SrCd2Sb2 (P-3m1, no. 164); PBE; mean atomic volume: 31.4 Å³/atom [experiment: volume 30.04 Å³/atom (diffraction)]
Zr5Ge3 (P63/mcm); vdW-DF2; mean atomic volume: 21.2 Å³/atom
NbSbO4 (Pna21); PBE; mean atomic volume: 14.3 Å³/atom [experiment: volume 13.47 Å³/atom (diffraction)]
phenakite (beryllium silicate); PET-OMat (a learned potential that was trained on PBE), at its own relaxed structure and not DFT's; mean atomic volume: 9.1 Å³/atom [experiment: volume 8.82 Å³/atom (diffraction)]
BSb (F-43m); r2SCAN; mean atomic volume: 18.0 Å³/atom
α-tungsten monoboride (I4_1/amd, no. 141); HSEsol; mean atomic volume: 10.1 Å³/atom [experiment: volume 10.27 Å³/atom (diffraction)]
ZrIr (Pm-3m, no. 221); r2SCAN; mean atomic volume: 17.8 Å³/atom [experiment: volume 18.26 Å³/atom (diffraction)]
SmScO3 (samarium scandate) (Pnma, no. 62); vdW-DF2; mean atomic volume: 13.5 Å³/atom [experiment: volume 12.70 Å³/atom (diffraction)]
orthorhombic zinc germanium nitride (Pna2_1, no. 33); AM05; mean atomic volume: 11.3 Å³/atom [experiment: volume 11.40 Å³/atom (diffraction)]
rhombohedral Sb2Te3 (R-3m); vdW-DF3-opt2; mean atomic volume: 32.5 Å³/atom [experiment: volume 31.24 Å³/atom (diffraction)]
CsYHgSe3 (Cmcm, no. 63); r2SCAN; mean atomic volume: 31.9 Å³/atom [experiment: volume 30.65 Å³/atom (153 K, diffraction)]
CoPS3 (cobalt phosphorus trisulfide) (C2/m, no. 12); vdW-DF-cx; mean atomic volume: 17.0 Å³/atom
Cs2ZnGe3S8 (P2_1/c, no. 14); PBE+D3 (remark: it relaxed far from the starting structure); mean atomic volume: 27.3 Å³/atom [experiment: volume 27.55 Å³/atom (293 K, diffraction)]
PrLuSe3 (Cmcm); revPBE; mean atomic volume: 27.3 Å³/atom [experiment: volume 25.67 Å³/atom (193 K, diffraction)]
hexagonal pentatitanium trisilicide; revPBE; mean atomic volume: 15.7 Å³/atom [experiment: volume 15.57 Å³/atom (diffraction)]
CsCl-type LaAg; revTPSS; mean atomic volume: 26.8 Å³/atom [experiment: volume 26.58 Å³/atom (diffraction)]